First-principles data

| Formula | Space group | Method | Result | experiment |
|---|---|---|---|---|
| TaCI | Pmmn, #59 | hybrid DFT (HSE06) | calculated bandgap energy 0.00 eV | - |
| NaFeF4 | P21/c | DFT (r2SCAN) | maximum local moment m_max 3.94 Bohr magnetons; saturation magnetisation μ_0M_s 0.00 T; energy change from FM to the most stable non-FM ordering -89 meV per magnetic atom | - |
| YHBr2 | P63/mmc, #194 | hybrid DFT (HSE06) | calculated minimum direct band gap 4.64 eV | - |
| Mn4SnTe5 | C2221 | r²SCAN+rVV10 | net spin moment 0.50 μB per atom | - |
| scandium tungsten carbide ScWC2 | I41/amd, #141 | DFT (r2SCAN) | mass per unit volume 9.58 g/cm3; crystal binding energy relative to isolated atoms 7.24 eV/atom; N(EF) 0.227 per eV per atom | - |
| Y-Co compound Y3Co4 | Amm2, #38 | DFT (PBE) | formation energy from the elements -0.18 eV/atom | - |
| sodium cadmium sulfide Na2CdS2 | Pnma, #62 | r²SCAN+rVV10 | mass per unit volume 3.16 g/cm3; decomposition energy ΔEd (compound minus competing phases) 47 meV atom⁻¹; crystal binding energy relative to isolated atoms 3.01 eV/atom | - |
| calcium boride CaB6 | Pm-3m, #221 | DFT (PBE) | calculated bandgap energy 0.00 eV | band gap = 1.15 eV (cubic hexaboride, single crystal, ARPES combined with RIXS and x-ray absorption) |